Crystal; Space group; System; Functional; Remark; Result; measured
rocksalt zirconium carbide (110) surface; Fm-3m; 8.3 Å thick; PW91; doubtful: it includes the strain energy of another functional's geometry; surface energy 3.36 J/m²; ZrC (Fm-3m): mean surface energy 0.9 J/m²
Rb2CdI3Cl; Immm; -; PBE+D3(BJ); doubtful: the cell and its end members may not have kept one structure; energy of mixing from Rb2CdCl4 and Rb2CdI4 in the I4/mmm structure -5.899 meV/atom; -
Hf2CN; P-1; Ti substituting for Hf (next to 2 C and 4 N), 1 in 16; DFT (LDA); -; density of states within about 0.4 eV of the Fermi level 0.246 states/eV per atom; -
PdTiMoSe6; Cm; two-dimensional (2D) nanosheet, number of layers: 1; PBE+D3(BJ); -; formation energy -0.48 eV per atom; -
diamond (carbon); -; aluminum on a lattice site, 1 in every 32 substituted; DFT-r2SCAN; -; substitution energy 7.06 eV; -
BiSbSe2Te; P2/m; -; PET-MAD-S 1.6+D3(BJ) (machine-learned potential); -; volume 29.7 Å³ per atom; -
selenium; C2; -; DFT (LDA); -; volume 22.8 Å³ per atom; Se (P21/c): volume 30.28 Å³/atom (diffraction)
ordered W0.5Mo0.5Te2; Pmma; two-dimensional (2D) nanosheet, number of layers: 1; DFT-PBE; -; calculated band gap 1.11 eV; -
MoSeTe; Cm; two-dimensional (2D) nanosheet, number of layers: 2; DFT-HSE06; doubtful; ionization energy 4.50 eV; -
BaSrZrMnO6; Pmmm; -; PW91; not the ground state; calculated band gap 0.00 eV; -
BaBiO2Cl; Cmcm; -; HSE03; -; calculated band gap 4.19 eV; band gap 3.71 eV (powder, UV-vis diffuse reflectance)
ZrSnGeSiO8; Imm2; -; DFT-PBEsol; -; volume 10.6 Å³ per atom; -
CaGaGeH (11-20) surface; P3m1; 8.3 Å thick; revPBE; doubtful: it includes the strain energy of another functional's geometry; surface energy 0.59 J/m²; -
α-cristobalite GeO2; P41212; (001) surface, 9.1 Å film; DFT (LDA); -; ionization energy 8.10 eV; -
GeBi2Te4; R3m; sheet, 1 layer; PBEsol0; -; calculated band gap 1.07 eV; bulk GeBi2Te4 (R-3m): band gap 0.23 eV
ScGeBiTe4; R3m; antimony at the scandium position, 1 in every 4 substituted; DFT-HSE06; -; "calculated widest gap near the Fermi level 1.175 eV; calculated gap between filled and empty levels 1.175 eV"; -
CdHgAsI; R3m; -; DFT-PBE; -; volume 35.3 Å³ per atom; -
Sr2ZrSnO6; I4/m; -; PBE0@PBE; -; calculated band gap 6.47 eV; -
ZnHgSTe; P3m1; (11-20) surface, 6.5 Å film; PBE+D3; -; ionization energy 5.60 eV; -
silver bismuth tetraiodide; Imma; -; HSE06@PBE; -; calculated band gap 1.96 eV; AgBiI4 (rudorffite, hexagonal setting, R-3m): band gap 1.72 eV (powder, UV-vis diffuse reflectance)
ordered Ta0.5Nb0.5C; P-6m2; neutral vacancy on the niobium sublattice, 36-atom supercell; DFT-PBEsol; -; "mean outward shift of the defect site's first shell of neighbours 0.172 Å; largest shift of a host atom 0.185 Å"; -
Re3Co (10-10) surface; P63/mmc; 13.8 Å thick; DFT-PBEsol; -; density of states within about 0.2 eV of the Fermi level 0.906 states/eV per atom; -
Au; Fm-3m; -; DFT (LDA); -; density of states within about 0.4 eV of the Fermi level 0.312 states/eV per atom; -
4Hb-tantalum diselenide; P63/mmc; bismuth at the selenium position (site 1 of 2), 1 in every 24 substituted; PET-MAD-S 1.6 (machine-learned potential); doubtful: it includes the strain energy of another functional's geometry; substitution energy 2.08 eV; -
ordered ZnS0.75Se0.25; P3m1; phosphorus at the sulfur position (site 1 of 3), 1 in every 12 substituted; WC; -; "calculated widest gap near the Fermi level 1.848 eV; calculated gap between filled and empty levels 0.000 eV"; -
ordered Ga0.5Al0.5P; P-4m2; neutral vacancy on the phosphorus sublattice, pure-element reservoirs, 32-atom supercell; MACE-MPA-0 (machine-learned potential); -; formation energy 2.99 eV; -
In2AlP3; P-3m1; neutral In vacancy, 24-atom cell, from the pure elements; DFT-PBE; -; formation energy 1.89 eV; -
ordered Hf0.5Zr0.5C; P4/mmm; neutral zirconium on the hafnium site, 32-atom supercell; DFT-r2SCAN; -; "mean outward shift of the defect site's first shell of neighbours 0.015 Å; largest shift of a host atom 0.015 Å"; -
ordered Sn0.25Si0.75C (11-20) surface; R3m; 8.1 Å thick; HSEsol; doubtful: the step to a band edge, which was taken from another method's bands, may not hold here; ionization energy 5.49 eV; -
TiWSi4; F222; neutral vacancy on the tungsten sublattice, pure-element reservoirs, 36-atom supercell; PET-MAD-S 1.6 (machine-learned potential); -; formation energy 2.86 eV; -
Si7C; P-43m; -; PET-OMAD-S (machine-learned potential); -; volume 17.2 Å³ per atom; -
BaCa3Zn2N4; Amm2; -; MACE-MPA-0 (machine-learned potential); -; formation energy -0.59 eV per atom; -